PET-OMAD-S (machine-learned potential) predicts that Bi3Mg4Ba2As (Cm, No. 8) has a transverse wave speed cT in a polycrystalline solid of 1.958 km/s and a Debye temperature from elastic constants of 204.6 K.
DFT-PBEsol predicts that YNaSe2 (R-3m, No. 166) ((0001)-plane biaxial strain: -1.6%) has a transverse wave speed cT in a polycrystalline solid of 2.453 km/s and a Debye temperature from elastic constants of 279.3 K.
DFT-PBEsol predicts that TiSiC2 (R3m, No. 160) ((0001)-plane biaxial strain: +0.75%) has a transverse wave speed cT in a polycrystalline solid of 4.387 km/s and a Debye temperature from elastic constants of 645.2 K.
DFT-r2SCAN predicts that GaBP2 (P3m1, No. 156) has a transverse wave speed cT in a polycrystalline solid of 4.740 km/s and a Debye temperature from elastic constants of 621.0 K.
DFT-PBEsol gives ordered KI0.75Br0.25 (Pm-3m, No. 221) a transverse wave speed cT in a polycrystalline solid of 1.446 km/s and a Debye temperature from elastic constants of 138.7 K.
PET-OMAD-S (machine-learned potential) predicts that Y3Li2NaS6 (C2/m, No. 12) has a transverse wave speed cT in a polycrystalline solid of 2.944 km/s and a Debye temperature from elastic constants of 354.9 K.
PET-OMAD-S (machine-learned potential) gives Sc3ZrN4 (Pm-3m, No. 221) a transverse wave speed cT in a polycrystalline solid of 5.769 km/s and a Debye temperature from elastic constants of 843.5 K.
PET-OMAD-S (machine-learned potential) predicts that ordered CdSe0.25S0.75 (Cm, No. 8) has a transverse wave speed cT in a polycrystalline solid of 1.780 km/s and a Debye temperature from elastic constants of 202.9 K.
DFT-PBEsol predicts that ordered Rb0.75K0.25Cl (Pm-3m, No. 221) has a transverse wave speed cT in a polycrystalline solid of 1.806 km/s and a Debye temperature from elastic constants of 184.9 K. In the lab, Rb0.75K0.25Cl (alloy, rock salt, Fm-3m) shows a transverse speed of sound of 1.733 km/s (300 K, Hill average from single-crystal stiffnesses, resonance).
DFT-PBE predicts that ordered NaI0.25Cl0.75 (Pm-3m, No. 221) has a transverse wave speed cT in a polycrystalline solid of 2.160 km/s and a Debye temperature from elastic constants of 240.3 K.
PET-OMAD-S (machine-learned potential) predicts that ordered Sr0.5Ca0.5F2 (P4/mmm, No. 123) has a transverse wave speed cT in a polycrystalline solid of 3.152 km/s and a Debye temperature from elastic constants of 428.5 K. Experiment gives Sr0.5Ca0.5F2 (alloy, Fm-3m) a Debye temperature of 346 K (diffraction, X-ray Debye-Waller factor).
PET-OMAD-S (machine-learned potential) predicts that NbHfC2 (P4/mmm, No. 123) has a transverse wave speed cT in a polycrystalline solid of 3.885 km/s and a Debye temperature from elastic constants of 567.0 K.
DFT-PBEsol gives CaMg2N2 (calcium magnesium nitride) (P-3m1, No. 164) ((0001)-plane biaxial strain: -0.8%) a transverse wave speed cT in a polycrystalline solid of 5.115 km/s and a Debye temperature from elastic constants of 718.7 K.
DFT-PBEsol gives AlAgRuPt (F-43m, No. 216) a transverse wave speed cT in a polycrystalline solid of 2.132 km/s and a Debye temperature from elastic constants of 293.1 K.
PET-OMAD-S (machine-learned potential) predicts that ordered Sr0.5Ca0.5Te (P4/mmm, No. 123) has a transverse wave speed cT in a polycrystalline solid of 2.215 km/s and a Debye temperature from elastic constants of 226.7 K.
PBE+D3(BJ) gives GaAlO3 (R3m) (-1% biaxial strain in the (0001) plane) a transverse wave speed cT in a polycrystalline solid of 3.229 km/s and a Debye temperature from elastic constants of 492.1 K.
PET-OMAD-S (machine-learned potential) predicts that ScHfN2 (P4/mmm, No. 123) has a transverse wave speed cT in a polycrystalline solid of 4.347 km/s and a Debye temperature from elastic constants of 638.3 K.
DFT-PBEsol predicts that ordered Cs0.75Rb0.25Br (Pm-3m, No. 221) has a transverse wave speed cT in a polycrystalline solid of 1.262 km/s and a Debye temperature from elastic constants of 117.9 K.
DFT-PBEsol gives Bi4Ni4Sc3Y (P-43m, No. 215) a transverse wave speed cT in a polycrystalline solid of 2.558 km/s and a Debye temperature from elastic constants of 310.8 K.
DFT-PBEsol gives ordered Sc0.25Ga0.25Al0.5N (P4mm, No. 99) (uniaxial strain ε = +2% along [001]) a transverse wave speed cT in a polycrystalline solid of 5.773 km/s and a Debye temperature from elastic constants of 896.0 K.
DFT-PBEsol predicts that ZnBeTe2 (P-4m2, No. 115) has a transverse wave speed cT in a polycrystalline solid of 2.357 km/s and a Debye temperature from elastic constants of 267.2 K.
PET-OMAD-S (machine-learned potential) gives YScP2O8 (I-4m2) a transverse wave speed cT in a polycrystalline solid of 4.204 km/s and a Debye temperature from elastic constants of 624.1 K.
DFT-PBEsol gives AlBaGeH (P3m1, No. 156) ((0001)-plane biaxial strain: -2%) a transverse wave speed cT in a polycrystalline solid of 2.905 km/s and a Debye temperature from elastic constants of 351.0 K.
DFT-PBEsol gives alpha-germanium telluride (R3m, No. 160) ((0001)-plane biaxial strain: +2%) a transverse wave speed cT in a polycrystalline solid of 1.915 km/s and a Debye temperature from elastic constants of 211.8 K. As measured, unstrained GeTe (R3m) has a Debye temperature of 166 K (calorimetric, low-temperature limit). As measured, unstrained GeTe (rhombohedral, R3m) has a transverse speed of sound of 1.959 km/s (ceramic, 300 K, ultrasonic flaw detector).
DFT-PBEsol gives ordered KI0.75Cl0.25 (Pm-3m, No. 221) a transverse wave speed cT in a polycrystalline solid of 1.508 km/s and a Debye temperature from elastic constants of 145.6 K.
DFT-PBEsol gives Mo3Ti (Cmmm, No. 65) a transverse wave speed cT in a polycrystalline solid of 3.256 km/s and a Debye temperature from elastic constants of 436.3 K.
PET-OMAD-S (machine-learned potential) predicts that RhAl5Sc2 (I4/mmm, No. 139) has a transverse wave speed cT in a polycrystalline solid of 4.095 km/s and a Debye temperature from elastic constants of 532.4 K.
PET-OMAD-S (machine-learned potential) predicts that ordered Cs1.5Rb0.5PdC2 (Cm, No. 8) has a transverse wave speed cT in a polycrystalline solid of 1.627 km/s and a Debye temperature from elastic constants of 179.9 K.
DFT-PBEsol gives ordered Sr0.5Ca1.5ZnN2 (Amm2, No. 38) a transverse wave speed cT in a polycrystalline solid of 3.314 km/s and a Debye temperature from elastic constants of 431.4 K.
DFT-PBEsol predicts that SnSiO4 (Cmmm) has a transverse wave speed cT in a polycrystalline solid of 4.688 km/s and a Debye temperature from elastic constants of 722.8 K.
PET-OMAD-S (machine-learned potential) predicts that ordered Sr0.25Ca0.75S (Pm-3m, No. 221) has a transverse wave speed cT in a polycrystalline solid of 3.565 km/s and a Debye temperature from elastic constants of 410.3 K.
PET-OMAD-S (machine-learned potential) gives In2AsN (P-4m2, No. 115) a transverse wave speed cT in a polycrystalline solid of 2.303 km/s and a Debye temperature from elastic constants of 277.4 K.